Computed values

## (111)-oriented Ni3Rh13 surface (space group Amm2)
r2SCAN results
surface energy: 2.14 J/m²

## L12 Ni3Ge
r²SCAN, quasi-harmonic to first order results
mean linear thermal expansion at 300 K by r2SCAN: 12.3 10⁻⁶/K
mean linear thermal expansion from 300 to 1000 K by r2SCAN: 13.0 10⁻⁶/K
mean Grüneisen parameter at 300 K by r2SCAN: 2.19
thermal pressure coefficient at 300 K by r2SCAN: 7.71 MPa/K

## (116)-oriented CuGa2AsS2 surface (space group I-4m2)
r²SCAN+rVV10 results
surface energy: 0.69 J/m²

## MgHfO3 (space group R3c)
DD-r²SCANH with spin-orbit coupling results
excess of the least direct gap over the band gap by DD-r2SCANH: 0.00 eV

## (100)-oriented V-phase Ti4Ni4Si7 surface, NM calculation
r2SCAN results
surface energy: 1.98 J/m²

## Pt5B2 (space group C2/c)
r2SCAN results
density: 17.63 g/cm³
energy above competing phases: 38 meV/atom
cohesive energy: 6.05 eV/atom
states at Fermi level: 0.37 per eV per atom

## Ag2CuSbS4 (space group I-42m)
r2SCAN results
density: 4.91 g/cm³
energy above competing phases: 33 meV/atom
cohesive energy: 3.20 eV/atom

## chalcopyrite LiInSe2
HSE06 results
computed least direct gap: 2.58 eV
density: 4.41 g/cm³
energy above competing phases: -83 meV/atom
experimental value: LiInSe2 (Pna21): band gap = 2.83 eV (300 K, UV-vis-NIR transmission); LiInSe2 (orthorhombic, Pna21): density = 4.47 g/cm³

## In2BiSb (space group I-42d)
r²SCAN+rVV10 results
bulk modulus: 42 GPa

## ordered Ta0.5Nb0.5O2 (space group I41)
r2SCAN results
energy of formation: -2.83 eV per atom

## BaRh5P3 (space group Cmcm)
r2SCAN results
volume: 16.4 Å³ per atom

## PdCu3Au4 (space group P4/mmm)
r2SCAN results
shear modulus: 32 GPa
Young's modulus: 91 GPa

## ScAlO3 perovskite, gap: G0W0
G0W0 from r²SCAN results
computed least direct gap by G0W0, before the exciton: 7.84 eV

## Mg6Se5S (space group C2/m)
HSE06 results
computed band gap: 2.80 eV

## Ba2BN2Br (space group R-3m)
r2SCAN results
bulk modulus: 42 GPa

## LiAsO3 (space group R3c)
HSE06 results
computed least direct gap: 3.50 eV

## T2-MgAl2C2
derived from r²SCAN and from AFQMC on cohesion (with the RPA's size correction) results
cohesive energy by AFQMC per volume: 0.4348 eV/Å³

## Ca3V2Si4O14 (space group C2/c)
r²SCAN+U results
volume: 11.8 Å³ per atom

## YNiSi (space group Pnma)
r2SCAN results
net moment: 0.00 μB per atom

## LiNd2RuO6 (space group P21/c)
HSE06 results
remark: 4f levels left out
computed least direct gap: 2.66 eV
computed band gap with spin-orbit coupling: 2.55 eV

## Cu2Al6O5(BO3)4 (space group Cm)
HSE06 results
largest atomic moment: 0.76 μB
magnetisation: 0.00 T
lead of parallel spins over the best other order: -2 meV per magnetic atom

## NaMnSi2O6 clinopyroxene
r²SCAN+U results
density: 3.59 g/cm³
energy above competing phases: -15 meV/atom
experimental value: density = 3.61 g/cm³ (namansilite (pyroxene))

## Li2CeN2 (space group P-3m1)
r2SCAN results
bulk modulus: 118 GPa

## HfTi3C4 (space group Pm-3m)
PBEsol+DMFT at 600 K with a fixed double counting, paramagnetic results
paramagnet's gap by DMFT: 0.0 eV
mass enhancement by DMFT: 1.00
electronic heat capacity coefficient γ by DMFT, per formula unit: 2.7 mJ/(mol K²)
largest instantaneous local moment along one axis by DMFT: 1.48 μB
paramagnet's largest lasting local moment along one axis by DMFT: 0.10 μB